Calculated properties

r²SCANh run on delafossite copper(I) ferrite (remark: the magnetic order is undecided) finished: total magnetic moment per atom = 0.00 μB per atom; vs experiment: saturation moment per atom = 1.25 μB (delafossite, rhombohedral, powder, in a saturating field, 8 K, pulsed-field magnetization)
rev-vdW-DF2 run on As2Te2S in R-3m, rhombohedral finished: total magnetic moment per atom = 0.00 μB per atom
r²SCAN+rVV10 run on Au3SrSi2 in Cmcm, orthorhombic finished: total magnetic moment per atom = 0.00 μB per atom
r²SCAN+U run on Cr15Ca16SeO48 in P-1, triclinic (remark: the magnetic order is undecided) finished: total magnetic moment per atom = 0.10 μB per atom
r2SCAN run on CaIrAl4Si2 in P4/mmm finished: total magnetic moment per atom = 0.00 μB per atom
HSEsol run on MgV2O6 in C2/m finished: total magnetic moment per atom = 0.00 μB per atom
r2SCAN run on Ti3Cd2O8 in P63mc, hexagonal finished: total magnetic moment per atom = 0.00 μB per atom
r2SCAN run on CuNbGe in Pnma, orthorhombic finished: total magnetic moment per atom = 0.00 μB per atom
r2SCAN run on rubidium ozonide (RbO3) in P21, monoclinic finished: total magnetic moment per atom = 0.00 μB per atom
HSE06+D3 run on schmitterite (UTeO5) in Pbcm finished: total magnetic moment per atom = 0.00 μB per atom
r²SCAN+D4 run on Zn(NO3)2·2H2O in P21/c, monoclinic finished: total magnetic moment per atom = 0.00 μB per atom
r2SCAN run on InBi3S6 in P21/m, monoclinic finished: total magnetic moment per atom = 0.00 μB per atom
r2SCAN run on Sc6Ir5Zn in Immm finished: total magnetic moment per atom = 0.00 μB per atom
HSE06+D3 run on AgCdGaTe3 in I-42d finished: total magnetic moment per atom = 0.00 μB per atom
r2SCAN run on Co3Ti2Zr in P-3m1, trigonal finished: total magnetic moment per atom = 0.46 μB per atom
r²SCAN+rVV10 run on hexagonal nickel(II) selenide in P63/mmc, hexagonal finished: total magnetic moment per atom = 0.00 μB per atom
r²SCAN+rVV10 run on GdIBr2 in C2/m, monoclinic finished: total magnetic moment per atom = 0.00 μB per atom
r²SCAN+rVV10 run on beta-strontium carbodiimide finished: total magnetic moment per atom = 0.00 μB per atom
r²SCAN+rVV10 run on TaRbCl6 in R-3, rhombohedral finished: total magnetic moment per atom = 0.00 μB per atom
r2SCAN run on Fe2Co3Al in Cmmm finished: total magnetic moment per atom = 1.67 μB per atom
r²SCAN+rVV10 run on BiGdBr6 in C2, monoclinic (remark: the magnetic order is undecided) finished: total magnetic moment per atom = 0.88 μB per atom
r2SCAN run on Ga3Ti4C6 in P63/mmc, hexagonal finished: total magnetic moment per atom = 0.00 μB per atom
r2SCAN run on Ag5RbSe3 in P4/nbm, tetragonal finished: total magnetic moment per atom = 0.00 μB per atom
r²SCAN+rVV10 run on ilmenite-type cadmium metagermanate finished: total magnetic moment per atom = 0.00 μB per atom